Computed values

According to r2SCAN+rVV10, vacancy-ordered double perovskite Cs₂PdBr₆ has a cell volume per atom of 32.7 Å3/atom.
According to r2SCAN, Li8SrAg (R-3m) has a cell volume per atom of 23.0 Å3/atom.
At the r2SCAN level, L12 TiCo₃ (Pm3̄m) shows a cell volume per atom of 11.5 Å3/atom. In experiments on TiCo3 (Pm-3m), the volume is 11.80 Å³/atom (diffraction).
At the r2SCAN level, anti-Ruddlesden–Popper Ca₄As₂O shows a cell volume per atom of 22.6 Å3/atom.
According to HSE06, MgIn2O4 (Imma) has a cell volume per atom of 12.5 Å3/atom.
According to PBEsol, KOCN (Amm2) has a cell volume per atom of 19.4 Å3/atom.
At the r2SCAN+rVV10 level, Mg2SBr2 (P-3m1) shows a cell volume per atom of 22.7 Å3/atom.
According to r2SCAN, anti-CdI2-type W₂C has a cell volume per atom of 12.5 Å3/atom.
According to r2SCAN+rVV10, Mg₂ZnBN₃ (R3m) has a cell volume per atom of 12.0 Å3/atom.
At the PBEsol level, NaLi₂BN₂ (I4/mmm) shows a cell volume per atom of 10.4 Å3/atom.
According to r2SCAN, the cesium manganese phosphide CsMn₂P₂ (I4/mmm) has a cell volume per atom of 24.5 Å3/atom. Experiment gives it a volume of 23.87 Å³/atom (diffraction).
According to PBEsol, LiZr2TcIn2 (P4/mmm) has a cell volume per atom of 19.0 Å3/atom.
According to LDA, the rubidium bismuth titanium oxide RbBiTi₂O₆ (Amm2) has a cell volume per atom of 12.6 Å3/atom.
According to r2SCAN, GaSi₂As (R3m) has a cell volume per atom of 21.4 Å3/atom.
At the r2SCAN+rVV10 level, HfGeTe₄ (Cmc2₁) shows a cell volume per atom of 29.7 Å3/atom. Experiment gives it a volume of 29.03 Å³/atom (290 K, diffraction).
According to optB86b-vdW, CuAuCl2 (C2/c) has a cell volume per atom of 22.6 Å3/atom.
According to r2SCAN, N-phase NaNbO₃ has a cell volume per atom of 11.9 Å3/atom. Experimentally, NaNbO3 (R3c) has a volume of 11.93 Å³/atom (84 K, diffraction).
At the r2SCAN+rVV10 level, the strontium zirconium arsenide SrZrAs (I4/mmm) shows a cell volume per atom of 25.7 Å3/atom.
At the r2SCAN level, SrTlPb (P63/mmc) shows a cell volume per atom of 32.8 Å3/atom.
According to r2SCAN, Cs3Tl5 (C2/c) has a cell volume per atom of 44.8 Å3/atom.
At the r2SCAN level, the rubidium calcium fluoride Rb₄CaF₆ (R3̄c) shows a cell volume per atom of 20.3 Å3/atom.
According to r2SCAN+rVV10, NaUO₃F (R3m) has a cell volume per atom of 12.6 Å3/atom.
At the r2SCAN level, the hafnium copper phosphide HfCu₂P₂ (P3̄m1) shows a cell volume per atom of 15.2 Å3/atom.
At the r2SCAN level, Ti3Mo (Cmcm) shows a cell volume per atom of 16.6 Å3/atom.